We ran r2SCAN meta-GGA on Ti3Ag in Pm-3m (-1% biaxial strain in the (001) plane) and found that its DOS near EF (about ±0.2 eV) is 1.657 states/eV per atom, its mean Fermi velocity ⟨vF⟩ is 1.569 10⁵ m/s and its largest local magnetic moment (spin contribution) is 0.000 μ_B.
When CuTlO₂ in P6₃/mmc, #194 is calculated with DFT (PBEsol) (remark: doubtful), the DOS near EF (about ±0.2 eV) is 0.280 states/eV per atom.
We ran DFT (PBE) on Ru₂Co₂PtAl₅ in P4mm, #99 (uniaxial [001] strain of -1.2%) and found that its DOS near EF (about ±0.2 eV) is 0.434 states/eV per atom, its spin polarisation in the vicinity of the Fermi level is 3.57 %, its largest local magnetic moment (spin contribution) is 0.365 μ_B, its E_strained − E_unstrained is 1.577 meV atom⁻¹ and its applied uniaxial stress (σ > 0 for tension) is -3.066 GPa.
We ran AM05 on Ti₃MoCN in Imm2, #44 (+3% [010] uniaxial strain, lateral dimensions fixed) and found that its DOS near EF (about ±0.2 eV) is 0.467 states/eV per atom.
We ran DFT (PBE) on Zr₄Al₃ in P6/mmm, #191 (-2.4% biaxial strain parallel to (0001)) and found that its DOS near EF (about ±0.2 eV) is 0.552 states/eV per atom, its E_strained − E_unstrained is 17.69 meV atom⁻¹ and its mean biaxial stress (tension positive) is -5.848 GPa.
We ran PBEsol+D3(BJ) on InGa in Aem2, #39 (uniaxial [001] strain of +1.2%) and found that its DOS near EF (about ±0.2 eV) is 0.223 states/eV per atom.
When YAl₂Ge₂ in P3̄m1, #164 is calculated with DFT (PBE), the DOS near EF (about ±0.2 eV) is 0.305 states/eV per atom.
When Al2PBr in R-3m (at 0.5 GPa) is calculated with DFT (PBE), the DOS near EF (about ±0.2 eV) is 0.431 states/eV per atom.
We ran r2SCAN meta-GGA on PtPdNi₂Ge₄ in Pm, #6 (-1% biaxial strain parallel to (001)) (remark: doubtful: the average over energy may be far from the value at the Fermi level itself, and can even change the other way) and found that its DOS near EF (about ±0.2 eV) is 0.295 states/eV per atom.
We ran DFT-LDA on TaWS₄ in P6̄m2, #187 (under biaxial strain of +2% in the (0001) plane, other dimensions fixed) and found that its DOS near EF (about ±0.2 eV) is 0.401 states/eV per atom.
We ran DFT (PBE) on a two-dimensional crystal of MnSe (remark: not the ground state) and found that its DOS near EF (about ±0.2 eV) is 0.469 states/eV per atom, its spin polarisation in the vicinity of the Fermi level is 35.28 % and its largest local magnetic moment (spin contribution) is 1.519 μ_B.
When V2O5 in I4/mmm is calculated with DFT-LDA, the DOS near EF (about ±0.2 eV) is 0.315 states/eV per atom.
When Ca₂Ag₃Ga₃ in Pm, #6 (-3% biaxial strain parallel to (010)) is calculated with vdW-DF2, the DOS near EF (about ±0.2 eV) is 0.476 states/eV per atom.
We ran optB88-vdW on TaSe₂ in P6₃/mmc, #194 (external pressure of 4 GPa) and found that its DOS near EF (about ±0.2 eV) is 0.829 states/eV per atom.
When Sr2FeNbO6 in P4/mmm is calculated with DFT-LDA, the DOS near EF (about ±0.2 eV) is 0.283 states/eV per atom, the spin polarisation in the vicinity of the Fermi level is -37.66 % and the largest local magnetic moment (spin contribution) is 2.934 μ_B.
When MoIr in R3̄m, #166 (+4.5% biaxial strain parallel to (0001)) is calculated with r2SCAN meta-GGA, the DOS near EF (about ±0.2 eV) is 0.847 states/eV per atom, the mean Fermi velocity ⟨vF⟩ is 6.047 10⁵ m/s, the E_strained − E_unstrained is 110.8 meV atom⁻¹ and the mean biaxial stress (tension positive) is 24.30 GPa.
When HfNbC2 in P4/mmm (+0.8% biaxial strain in the (100) plane) is calculated with r2SCAN meta-GGA, the DOS near EF (about ±0.2 eV) is 0.286 states/eV per atom, the mean Fermi velocity ⟨vF⟩ is 7.429 10⁵ m/s, the E_strained − E_unstrained is 2.876 meV atom⁻¹ and the mean biaxial stress (tension positive) is 4.926 GPa.
We ran PW91 on PdSi in P2₁3, #198 and found that its DOS near EF (about ±0.2 eV) is 0.321 states/eV per atom.
When Au (+1.6% biaxial strain parallel to (001)) is calculated with DFT (PBEsol), the DOS near EF (about ±0.2 eV) is 0.285 states/eV per atom, the mean Fermi velocity ⟨vF⟩ is 13.38 10⁵ m/s, the E_strained − E_unstrained is 0.316 meV atom⁻¹ and the mean biaxial stress (tension positive) is 0.432 GPa.
When PtPbCSn in P3m1, #156 (external pressure of 12 GPa) is calculated with DFT (PBE), the DOS near EF (about ±0.2 eV) is 0.433 states/eV per atom.
We ran r2SCAN meta-GGA on Ni₂SbTe₂ in P6₃/mmc, #194 and found that its DOS near EF (about ±0.2 eV) is 0.442 states/eV per atom.
When CdCoO₂ in R3̄m, #166 (-3.6% biaxial strain parallel to (112̄0)) is calculated with LDA+U, the DOS near EF (about ±0.2 eV) is 0.515 states/eV per atom, the mean Fermi velocity ⟨vF⟩ is 1.223 10⁵ m/s, the spin polarisation in the vicinity of the Fermi level is -98.15 % and the largest local magnetic moment (spin contribution) is 2.713 μ_B.
When Zr₅CN₄ in C2/m, #12 (+0.8% biaxial strain parallel to (100)) is calculated with r2SCAN meta-GGA, the DOS near EF (about ±0.2 eV) is 0.293 states/eV per atom, the E_strained − E_unstrained is 2.371 meV atom⁻¹ and the mean biaxial stress (tension positive) is 4.034 GPa.
We ran DFT (PBE) on Fe₂AlB₂ in Cmmm, #65 (-0.5% biaxial strain parallel to (100)) and found that its DOS near EF (about ±0.2 eV) is 0.399 states/eV per atom, its spin polarisation in the vicinity of the Fermi level is -5.59 %, its largest local magnetic moment (spin contribution) is 1.337 μ_B, its E_strained − E_unstrained is 0.619 meV atom⁻¹ and its mean biaxial stress (tension positive) is -1.989 GPa. When unstrained Fe2AlB2 (orthorhombic Fe2AlB2 type, Cmmm) is measured, the ordered moment is 1.4 μB (for Fe, neutron powder diffraction).